Simulation summary

[DFT-PBE] (110)-oriented Te1 Zn1 surface, film 8.7 angstroms in thickness: E_vac − E_VBM = 5.23 eV; vs experiment: ionisation energy = 5.76 eV ((110) face)
[DFT-PBEsol] (10-10)-oriented w-BN surface, film 6.6 angstroms in thickness (remark: doubtful: it includes the strain energy of another functional's geometry): surface energy γ = 1.20 J/m²